formula, space group, case, method, result, expt.
NaZrSb (sodium zirconium antimonide), "P4/nmm, no. 129", -, DFT-r2SCAN, B0 37 GPa, -
NaMgGeSe₃, "C2/m, no. 12", -, r2SCAN+rVV10, volume 24.0 A^3/atom, -
ZnS (zinc sulfide), "Pa3̄, no. 205", -, r2SCAN+rVV10, shear elastic modulus 43 GPa; Young's modulus E 108 GPa, ZnS (F-43m): shear modulus = 30.9 GPa (isotropic average of measured elastic constants); ZnS (phase not stated): Young's modulus = 74.5 GPa (CVD)
Ba2Ce(O2)4, I-42m, -, DFT-HSE06, calculated direct band gap 3.91 eV; calculated fundamental gap including spin–orbit effects 3.76 eV, -
NaCaHO, P4/nmm, -, r2SCAN+rVV10, ρ_calc 2.45 g cm⁻³; signed distance to the hull of all other phases (positive above) 18 meV/atom; cohesive energy of the solid 3.91 eV/atom, -
Hf₂TiSi₄SbSe, "Amm2, no. 38", -, DFT-r2SCAN, formation enthalpy -0.71 eV/atom, -
Lu₂HfCO₂, "P6₃/mmc, no. 194", (101̄0) slab, DFT-r2SCAN, vacuum work function 3.01 eV, -
Zn₂GaPN₄, "P2₁, no. 4", -, DFT-r2SCAN, net magnetization 0.00 μ_B/atom, -
RbK2BiSe3, P213, -, r2SCAN+rVV10, shear elastic modulus 10 GPa; Young's modulus E 24 GPa, -
intermetallic Cu₅Sn₄, "C2, no. 5", slab: large, DFT-r2SCAN, adsorption energy E_ads of H at the r2SCAN level 0.04 eV; E_ads(H) − E_ads(CO) (r²SCAN) 0.87 eV, -
AcCl3, P63/m, (11-20) surface, r2SCAN+rVV10, specific surface energy 0.34 J m⁻², -
KNaNb2Te4, P21/m, -, r2SCAN+rVV10, volume 26.6 A^3/atom, -
Fe2NiAl3, Pmmm, (102) surface, DFT-r2SCAN, specific surface energy 1.90 J m⁻², -
LaZrGe₂ (lanthanum zirconium germanide), "P2₁/m, no. 11", -, r2SCAN+rVV10, B0 93 GPa, -
BiGeBO5, P31, -, DFT-r2SCAN, shear elastic modulus 58 GPa; Young's modulus E 152 GPa, -
intermetallic MoPt₃, "C2/m, no. 12", -, DFT-PBEsol, shear elastic modulus 136 GPa; Young's modulus E 355 GPa, -
Cs₄Na₂La₂H₃F₉, "Pm3̄m, no. 221", -, DFT-r2SCAN, shear elastic modulus 16 GPa; Young's modulus E 40 GPa, -
InMo(PO₄)₃, "R3̄, no. 148", -, DFT-r2SCAN, B0 52 GPa, -
PbHg₆Al₈Te₂₀ (lead mercury aluminum telluride), "P1, no. 1", -, r2SCAN+rVV10, shear elastic modulus 17 GPa; Young's modulus E 43 GPa, -
monoclinic InSe, -, -, r2SCAN+rVV10, formation enthalpy -0.64 eV/atom, "InSe (phase not stated): formation enthalpy = -118 kJ/mol, or -0.6115 eV/atom (298.15 K)"
Li2MgC3, P-4n2, -, DFT-r2SCAN, net magnetization 0.00 μ_B/atom, -
Sc₁₇Mo₃TcO₃₆ (scandium molybdenum technetium oxide), "P1, no. 1", -, DFT-r2SCAN, formation enthalpy -3.38 eV/atom, -
PdGa5Al3O14, Cm, -, DD-r2SCANH with spin-orbit coupling, difference between the lowest direct and fundamental band gaps (E_dir − Eg) in DD-r2SCANH 0.16 eV, -
RbGa₂Al₅O₂N₆, "Cmc2₁, no. 36", -, r2SCAN+rVV10, formation enthalpy -1.66 eV/atom, -